Calculated properties

Ir1 Na1 Te2 (P-3m1, trigonal) was studied in HISS, where its calculated lowest direct bandgap equals 1.923 eV, its directionally averaged hole effective mass (harmonic mean) equals 0.567 mₑ, its G_H equals 31.39 GPa, its isotropic Young's modulus in the Voigt–Reuss–Hill (VRH) scheme equals 78.92 GPa, its elastic stiffness coefficient c11 equals 141.6 GPa and its elastic stiffness coefficient c12 equals 43.28 GPa.

Br2 Li1 Rb1 (R-3m, rhombohedral) was studied in r²SCAN0+SOC, where its calculated lowest direct bandgap equals 6.231 eV.

Within HSEsol, Mg3CdS4 (P-43m) is found to have a calculated lowest direct bandgap of 3.726 eV.

Within r²SCAN, magnesium hexafluorotitanate (MgTiF6) (Fm-3m, cubic) (with the lattice vectors of MgZrF6) is found to have a calculated lowest direct bandgap of 4.901 eV.

Within r²SCAN, MgZn3Se4 (Pm) is found to have a calculated lowest direct bandgap of 2.112 eV.

Within PBE0+SOC, As2 O8 Sr1 Zr1 (C2/m, monoclinic) is found to have a calculated lowest direct bandgap of 6.239 eV.

Ba1 H1 In1 Si1 (P3m1, trigonal) (with the lattice vectors of BaInGeH) was studied in r²SCAN, where its calculated lowest direct bandgap equals 0.977 eV.

Within r²SCAN0, Bi1 I2 P1 Te2 (Pm, monoclinic) is found to have a calculated lowest direct bandgap of 1.824 eV.

Bi4 Se1 Te5 (R-3m, rhombohedral) (+0.8% strain applied along the [1-100] axis) was studied in HSE06, where its calculated lowest direct bandgap equals 0.666 eV.

Within M06-2X, Ag2 Al1 In1 S2 Se2 (C2, monoclinic) is found to have a calculated lowest direct bandgap of 4.549 eV.

Al1 Cd1 Li1 Te3 (Cm, monoclinic) was studied in HISS, where its calculated lowest direct bandgap equals 2.539 eV.

Within MS2, Au3 Cs1 Se2 (P-3m1, trigonal) is found to have a calculated lowest direct bandgap of 2.451 eV.

Within r²SCAN+D3(BJ), Al3 Ga1 N4 (Cm, monoclinic) ((001)-plane biaxial strain: -1.5%) is found to have a calculated lowest direct bandgap of 4.250 eV. Measurements on Al0.75Ga0.25N (alloy, wurtzite, P63mc) find a band gap of 5.25 eV (film, 300 K, deep-UV photoluminescence).

Within HSE06+D3(BJ), Au1 Ga1 Te2 (P1, triclinic) ((001)-plane biaxial strain: -1%) is found to have a calculated lowest direct bandgap of 1.385 eV.

Cl6 Ge1 K2 Zn1 (R3, rhombohedral) was studied in GLLB-SC, where its calculated lowest direct bandgap equals 6.226 eV.

Ag1 Br5 Pb2 (C2/c, monoclinic) (at 1.5 gigapascals) was studied in HSE06, where its calculated lowest direct bandgap equals 3.017 eV.